Calculations on orthorhombic BaI2 (Pnma) with HSE06+D3 yield a lattice parameter a of 8.716 Å, a cell parameter along the b axis of 5.210 Å and a unit-cell edge length c of 10.551 Å. Measurements on it find a = 8.922, b = 5.304, c = 10.695 Å (quoted from Brackett et al., on the paper's own axes).

Calculations on HoCoO3 (Pnma) with LAK yield a lattice parameter a of 5.458 Å, a cell parameter along the b axis of 7.427 Å and a unit-cell edge length c of 5.165 Å. When it is measured, a = 5.416, b = 7.375, c = 5.144 Å (diffraction, on the paper's own axes).

Calculations on B2 ScAl (Pm-3m) with DFT (r2SCAN) yield a lattice parameter a of 3.372 Å. As measured, ScAl (Pm-3m) has a = 3.45 Å (CsCl type, 298 K).

With PBE0, we obtain for lithium iodide (LiI) (Fm-3m) a lattice parameter a of 5.999 Å. When it is measured, a = 6.05 Å (rock-salt).

Calculations on tantalum nickel sulfide (Ta2NiS5) (Cmcm) with PBE+D3 yield a lattice parameter a of 3.375 Å, a cell parameter along the b axis of 11.969 Å and a unit-cell edge length c of 15.022 Å. Experiment gives it a = 3.415, b = 12.146, c = 15.097 Å (orthorhombic, earlier experimental structure determination, on the paper's own axes).

With PBE0, we obtain for Ca4LaO(BO3)3 (Cm) a lattice parameter a of 8.154 Å, a cell parameter along the b axis of 16.072 Å, a unit-cell edge length c of 3.632 Å and a β of 101.46 °. In the lab, it shows a = 8.168, b = 16.081, c = 3.63 Å (X-ray diffraction, on the paper's own axes).

With HSEsol, we obtain for monoclinic Ba2TiO4 a lattice parameter a of 6.091 Å, a cell parameter along the b axis of 7.593 Å, a unit-cell edge length c of 11.718 Å and a β of 117.28 °.

Calculations on lanthanum nickel carbide (LaNiC2) (Amm2) with BLYP yield a lattice parameter a of 4.079 Å, a cell parameter along the b axis of 4.612 Å and a unit-cell edge length c of 6.267 Å. In experiments on it, a = 3.96, b = 4.564, c = 6.203 Å (orthorhombic Amm2, powder XRD, on the paper's own axes).

With PBE+D3, we obtain for willemite-type Zn2GeO4 a lattice parameter a of 14.353 Å and a unit-cell edge length c of 9.599 Å. As measured, Zn2GeO4 (R-3) has a = 14.233, c = 9.526 Å (undoped, XRD Rietveld refinement).

Calculations on niobium silicide (Nb5Si3) (I4/mcm) with OFR2 yield a lattice parameter a of 6.565 Å and a unit-cell edge length c of 11.848 Å. Measurements on it find a = 10.01, c = 5.07 Å (β, tetragonal).

Calculations on europium zinc phosphide (EuZn2P2) (P-3m1) with optB86b-vdW yield a lattice parameter a of 4.056 Å and a unit-cell edge length c of 6.792 Å. In experiments on it, a = 4.085, c = 7.002 Å (trigonal anti-La2O3 (CaAl2Si2) type, single crystal, 213 K, single-crystal X-ray diffraction).

Calculations on Eu2ZnGe2OS6 (P-421m) with BLYP yield a lattice parameter a of 9.624 Å and a unit-cell edge length c of 6.313 Å. Experimentally, it has a = 9.397, c = 6.159 Å (powder XRD).

With hybrid DFT (HSE06), we obtain for zinc indium sulfide (Zn2In2S5) (R3m) a lattice parameter a of 3.897 Å and a unit-cell edge length c of 45.756 Å. In the lab, it shows a = 3.85, c = 46.27 Å (IIIa, 300 K).

Calculations on A15 V3Si (Pm-3n) with DFT-PBEsol yield a lattice parameter a of 4.649 Å. Experiment gives it a = 4.72 Å (powder).

With DFT (r2SCAN), we obtain for perovskite KMgF3 a lattice parameter a of 3.981 Å. Experimentally, it has a = 4.008 Å (cubic perovskite).

With HSE06+D3, we obtain for BiCdO2Cl (P21/m) a lattice parameter a of 6.001 Å, a cell parameter along the b axis of 4.109 Å, a unit-cell edge length c of 7.538 Å and a β of 101.33 °. Experimentally, BiCdO2Cl (P21/m) has a = 7.588, b = 4.14, c = 6.059 Å (293 K, powder X-ray diffraction, on the paper's own axes).

With BEEF-vdW, we obtain for D03 Fe3Al a lattice parameter a of 5.783 Å. Experiment gives Fe3Al (Fm-3m) a = 5.78 Å (DO3, quoted for 25-35 at.% Al).

Calculations on EuSe2 (I4/mcm) with revPBE+D3 yield a lattice parameter a of 6.278 Å and a unit-cell edge length c of 7.463 Å. In experiments on it, a = 6.396, c = 7.859 Å (tetragonal, single crystal, 273 K, single-crystal X-ray diffraction).

With revPBE+D3, we obtain for γ-Ni31Si12 a lattice parameter a of 6.561 Å and a unit-cell edge length c of 12.057 Å. In experiments on it, a = 6.667, c = 12.277 Å (γ, Ni31Si12 type).

With r2SCAN0, we obtain for monoclinic B2S3 a lattice parameter a of 4.166 Å, a cell parameter along the b axis of 10.790 Å, a unit-cell edge length c of 18.991 Å and a β of 96.20 °.

Calculations on intermetallic IrSn2 (Fm-3m) with r2SCAN+rVV10 yield a lattice parameter a of 6.343 Å. When it is measured, a = 6.34 Å (cF12).

Calculations on potassium boride (KB6) (Pm-3m) with HSE06+D3 yield a lattice parameter a of 4.173 Å. In experiments on KB6 (Pm-3m), a = 4.232 Å.

Calculations on intermetallic CeRh3 (Pm-3m) with r2SCAN+rVV10 yield a lattice parameter a of 4.015 Å. Measurements on it find a = 4.015 Å (polycrystal, powder X-ray diffraction).

With vdW-DF2, we obtain for nickel tungsten oxide (NiWO4) (P2/c) a lattice parameter a of 4.688 Å, a cell parameter along the b axis of 5.830 Å, a unit-cell edge length c of 5.050 Å and a β of 90.10 °. When it is measured, a = 4.599, b = 5.661, c = 4.907 Å (powder, on the paper's own axes).

Calculations on RbPSe6 (Pca21) with BEEF-vdW yield a lattice parameter a of 12.435 Å, a cell parameter along the b axis of 7.088 Å and a unit-cell edge length c of 11.864 Å. In the lab, RbPSe6 (Pca21) shows a = 11.776, b = 6.858, c = 11.46 Å (293 K, diffraction, on the paper's own axes).

With r2SCAN+rVV10, we obtain for hcp Sc (P63/mmc) a lattice parameter a of 3.278 Å and a unit-cell edge length c of 5.316 Å. As measured, Sc (P63/mmc) has a = 3.309, c = 5.268 Å (α, 298 K).

With LAK, we obtain for magnesium sulfide (MgS) (F-43m) a lattice parameter a of 5.660 Å. As measured, it has a = 5.62 Å (zincblende).

With r2SCANh, we obtain for Na2SiO3 (Cmc21) a lattice parameter a of 10.492 Å, a cell parameter along the b axis of 6.051 Å and a unit-cell edge length c of 4.782 Å. Experimentally, Na2SiO3 (Cmc21) has a = 10.43, b = 6.02, c = 4.81 Å (diffraction, on the paper's own axes).

With vdW-DF2, we obtain for ThS (Fm-3m) a lattice parameter a of 5.885 Å. Experimentally, it has a = 5.682 Å (face-centred cubic).

With HSEsol, we obtain for monoclinic Cu2SnS3 a lattice parameter a of 6.596 Å, a cell parameter along the b axis of 11.431 Å, a unit-cell edge length c of 6.614 Å and a β of 109.53 °. Experimentally, it has a = 6.653, b = 11.537, c = 6.665 Å (single crystal, single-crystal X-ray diffraction, on the paper's own axes).

Calculations on MgZn2-type ScFe2 with DFT (r2SCAN) yield a lattice parameter a of 4.989 Å and a unit-cell edge length c of 8.134 Å. In the lab, it shows a = 4.953, c = 8.093 Å (C14 MgZn2 type, polycrystal, X-ray diffraction).

Calculations on CsCl-type ZrIr with MS2 yield a lattice parameter a of 3.276 Å. In the lab, ZrIr (Pm-3m) shows a = 3.318 Å (B2).